Computed values

DFT (r2SCAN) gives GaPuZn [#74] a net spin moment of 1.9 μ_B/atom.
PBEsol+SOC gives CoNi2Pt (100) [#119] (3.6 Å thick) a net spin moment of 1.0 μ_B/atom.
hybrid DFT (HSE06) gives the (110) surface of Rb3CrH6 [Fm-3m] (12.3 Å film) a net spin moment of 0.3 μ_B/atom.
HISS gives O4SiU [#88] a net spin moment of 0.3 μ_B/atom.
HISS predicts that a (100) film of Co3PtPd2 (about 11 Å thick (on the ordered crystal's own axes), with Ir for the outermost Pd) has a net spin moment of 1.4 μ_B/atom.
HISS predicts that AuNi2Zn [#123] (remark: doubtful: the cell isn't fully relaxed) has a net spin moment of 0.5 μ_B/atom.
SOGGA gives the (001) surface of MnPt2Zn8 [Immm] (10.5 Å film) (remark: not the ground state) a net spin moment of 0.3 μ_B/atom.
r2SCAN+rVV10 predicts that O3VZn (001) [#2] (15.0 Å thick) has a net spin moment of 0.2 μ_B/atom.
DFT (r2SCAN) predicts that OSeU (100) [#129] (5.7 Å thick) has a net spin moment of 0.7 μ_B/atom.
DFT (r2SCAN) gives Al2FePd (110) [#123] (4.1 Å thick) a net spin moment of 0.6 μ_B/atom.
rVV10 predicts that a 2D slab of PtS8Sn2V [#8] (N = 2 layers) has a net spin moment of 0.1 μ_B/atom.
DFT (r2SCAN) gives CuNiV2O7 [Cc] (remark: doubtful: two programs disagree under PBEsol) a net spin moment of 0.3 μ_B/atom.
HISS gives a film, in (11-20) orientation, of BaF6Mo (around 11 Å in thickness, indices relative to the ordered structure's axes, outermost F exchanged for Br) a net spin moment of 0.2 μ_B/atom.
DFT (r2SCAN) predicts that the (11-20) surface of Mn2Fe2Co [R3m] (3.6 Å film) has a net spin moment of 3.2 μ_B/atom.
HSE03 gives MnPt2Ta (100) [#139] (5.8 Å thick) a net spin moment of 0.9 μ_B/atom.
DFT-PBEsol predicts that CoNiAl5 [Cm] has a net spin moment of 0.1 μ_B/atom.
BEEF-vdW gives CrIn2Se4 [#74] a net spin moment of 0.5 μ_B/atom.
r2SCAN+rVV10 gives Co (0001) [#166] (14.7 Å thick) a net spin moment of 1.9 μ_B/atom.
DFT (LDA) predicts that AgAs2Ce [#129] has a net spin moment of 0.1 μ_B/atom. When AgAs2Ce (orthorhombic ordered variant of HfCuSi2 type, Pbcm) is measured, the saturation moment per atom is 0.3 μB (single crystal, in a saturating field, 2 K, isothermal magnetisation).
DFT (r2SCAN) predicts that Pt3Ti2Zn (100) [#12] (12.3 Å thick) has a net spin moment of 0.1 μ_B/atom.
OFR2 gives B1 NpS a net spin moment of 1.8 μ_B/atom.
hybrid DFT (HSE06) predicts that a (0001) film of Fe2Al (about 10 Å thick ({111} on the underlying cubic axes)) has a net spin moment of 1.8 μ_B/atom.
DFT (r2SCAN) gives Cr2Ni5Rh [#139] (remark: doubtful: the run may have ended in a false, metastable or unconverged electronic or spin state) a net spin moment of 0.8 μ_B/atom.
SCAN+rVV10 gives CoCuNi [#129] a net spin moment of 0.8 μ_B/atom.